{"formula": "orthorhombic ScGe", "sg": "Cmcm", "xc": "DFT (r2SCAN)", "K_0 [GPa]": 98}
{"formula": "tetragonal AuTi2", "sg": "I4/mmm", "xc": "DFT (r2SCAN)", "K_0 [GPa]": 147}
{"formula": "tetragonal ScSr2O3Br", "sg": "P4/nmm", "xc": "r²SCAN+rVV10", "K_0 [GPa]": 64}
{"formula": "orthorhombic Ru4Er3Si12", "sg": "Cmce", "xc": "DFT (r2SCAN)", "K_0 [GPa]": 160}
{"formula": "triclinic C8H14N4OS", "sg": "P-1", "xc": "r²SCAN+rVV10", "K_0 [GPa]": 12}
{"formula": "alpha-Bi", "xc": "r²SCAN+rVV10", "K_0 [GPa]": 35, "measured": "bulk modulus 34.2 GPa (at 4.2 K, from ultrasonic wave velocities, on a single crystal)"}
{"formula": "orthorhombic ordered W0.375Mo0.625", "sg": "Pmm2", "xc": "DFT (r2SCAN)", "K_0 [GPa]": 290}
{"formula": "monoclinic CaP5", "sg": "P2_1/m", "xc": "DFT (r2SCAN)", "K_0 [GPa]": 43}